First-principles data

Q: What does DFT-PBEsol give for PtCo3 (Cmmm)?
A: The DOS near EF (about ±0.4 eV) is 1.149 states/eV per atom, the spin polarization around the Fermi energy is -60.12 % and the highest spin magnetic moment among all atomic sites is 1.833 μ_B.

Task: estimate the DFT-HSE06 result for a wolframite-type ScNbO4(001) slab (5.1 Å thick film).
Answer: theoretical band-gap energy 4.33 eV
Experiment gives bulk ScNbO4 (monoclinic wolframite-type, P2/c) a band gap of 4.8 eV (powder, UV-vis diffuse reflectance).

Task: estimate the MACE-MPA-0 (machine-learned potential) result for Ag3Al4 (R3m).
Answer: modulus of rigidity (Hill average) 26.78 GPa, polycrystalline Young's modulus (Hill) 72.29 GPa, elastic stiffness c11 107.2 GPa, elastic stiffness c12 62.72 GPa, elastic stiffness c13 61.21 GPa and elastic stiffness c33 142.4 GPa

Task: estimate the DFT (LDA) result for the (110) surface of NiO (Fm-3m) (5.7 Å film) (remark: doubtful).
Answer: DOS near EF (about ±0.2 eV) 1.018 states/eV per atom

Task: estimate the PBE+D3(BJ) result for a sheet of PbZnTe2 (P6_3mc) (2-layer-thick film).
Answer: ⟨dNN⟩ 2.764 Å, thickness between the outermost atoms 13.62 Å and mean spacing of neighbouring layers 8.404 Å

Task: estimate the DFT (LDA) result for a full-Heusler Co2MnSi(110) slab (7.8 Å thick film).
Answer: net magnetic moment μ 1.02 Bohr magnetons per atom

Task: estimate the DFT (LDA) result for a sheet of Sb2Se3 (Pnma) (1 layer).
Answer: ΔHf -0.12 eV/atom

Task: estimate the DFT-PBEsol result for Ga2Al2As3P (Pm).
Answer: D_calc 4.210 g/cm^3, ⟨dNN⟩ 2.411 Å, lattice parameter along the a axis 6.520 Å, lattice constant b 3.965 Å, cell length c 6.853 Å and angle between the a and c axes of the conventional cell 90.03 degrees

Q: What does GW (G0W0 from PBE) give for ordered W0.25Mo0.75Se1.5Te0.5 (Pm)?
A: The theoretical band-gap energy is 0.97 eV.

Q: What does PBE+D3(BJ) give for a neutral native selenium interstitial in ordered W0.5Mo0.5SSe (P3m1) (pure-element reservoirs, 24-atom supercell)?
A: The formation enthalpy is 3.06 eV.

Task: estimate the DFT-r2SCAN result for alpha-LiH2N (I-4).
Answer: lattice parameter along the a axis 4.912 Å and cell length c 10.22 Å
When it is measured, a = 5.016, c = 10.22 Å (tetragonal).

Task: estimate the DFT-PBE result for a neutral carbon-on-silicon antisite defect (site 1 of 2) in WSiC2 (P3m1) (pure-element reservoirs, 32-atom supercell).
Answer: formation enthalpy 3.22 eV

Q: What does HSE06@PBE give for an ordered Cd0.25Hg0.5Zn0.25S(010) slab (Cm) (4.1 Å thick film)?
A: The EA is 3.91 eV.

Task: estimate the DFT-PBEsol result for a Ga2NAs(11-20) slab (R3m) (5.4 Å thick film).
Answer: EA 4.60 eV

Q: What does DFT-PBE give for tin replacing lead in Li2PbGeSe4 (I-4) (1 of 4 replaced) (remark: doubtful: it includes the strain energy of another functional's geometry)?
A: The substitutional energy is 0.36 eV.

Q: What does vdW-DF-C09 give for phosphorus replacing sulfur (site 1 of 3) in ordered PtS0.75Se1.25 (P3m1) (1 of 9 replaced) (remark: doubtful: it includes the strain energy of another functional's geometry)?
A: The substitutional energy is 0.23 eV.

Q: What does DFT-PBEsol give for a neutral copper interstitial in LuNiP (F-43m) (24-site supercell)?
A: The largest displacement of a host atom is 0.106 Å.

Q: What does PBE+D3(BJ) give for a sheet of TaSnTe4 (P2/m) (1L nanosheet)?
A: The ΔHf is -0.06 eV/atom.

Task: estimate the MACE-MPA-0 (machine-learned potential) result for Ti3NbN4 (P4/mmm).
Answer: ΔHf -1.57 eV/atom

Task: estimate the PET-OMat-S (machine-learned potential) result for PtPd2NiSi4 (Pm).
Answer: volume 14.4 A^3/atom

Task: estimate the DFT-r2SCAN result for rutile TiO2 (P42/mnm) (remark: doubtful: it includes the strain energy of another functional's geometry).
Answer: ΔHf -3.33 eV/atom
In the lab, TiO2 (P42/mnm) shows a formation enthalpy of -945 kJ/mol (rutile, 298.15 K).

Q: What does HSE06@PBE give for an ordered In0.5Al0.5Sb(11-20) slab (R3m) (9.0 Å thick film)?
A: The EA is 3.72 eV.

Task: estimate the HSE06@PBE result for a neutral oxygen-site vacancy (next to 2 Cd, 1 Mg and 1 Zn) in MgCdZnO3 (Cm) (36-site supercell).
Answer: theoretical largest gap near EF 2.301 eV and theoretical HOMO-LUMO energy gap ΔEHL 2.301 eV

Task: estimate the r²SCAN+rVV10 result for Cu substituting for Si in HfCoNiSi2 (I-4m2) (1 in 10) (remark: doubtful: it includes the strain energy of another functional's geometry).
Answer: substitutional energy 2.09 eV